Al2PSb (No. 160); PBE0@PBE; calculated E_g (direct) 1.643 eV
MnCo(11-20) slab (No. 187), 7.3 Å film; SevenNet-0 (machine-learned potential); surface energy per unit area 2.24 J m-2
TiFeO3 (No. 155); MACE-MPA-0 (machine-learned potential); incompressibility 165 GPa; vs experiment: TiFeO3 (R-3): bulk modulus 177 GPa (high-pressure X-ray diffraction)
BiRuO3 (No. 161), Pd_Ru, 25% Pd; PBEsol; a 5.741 Å; lattice parameter c 12.72 Å; mean dopant-site bond length (CN = 6) 2.150 Å